DFT results

r2SCAN predicts that NiPt (I41/amd) has a maximum atomic magnetic moment μ_max of 0.91 Bohr magnetons, a spontaneous magnetization of 0.56 T, an absolute value of the spin polarization at E_F of 68 % and a FM stabilisation energy against the most favourable competing order of 74 meV per magnetic atom. Experiment gives Ni0.5Pt0.5 (alloy, Fm-3m) an ordered moment of 0.28 μB (for Ni, magnetic diffuse neutron scattering). Experiment gives NiPt (disordered, Fm-3m) a saturation moment per atom of 0.25 μB (disordered, vibrating sample magnetometer).
HSE06 gives Lu₃TaV₇SiO₂₄ (P1) (remark: the magnetic order is undecided) a maximum atomic magnetic moment μ_max of 0.78 Bohr magnetons, a spontaneous magnetization of 0.14 T and a FM stabilisation energy against the most favourable competing order of 0.0 meV per magnetic atom.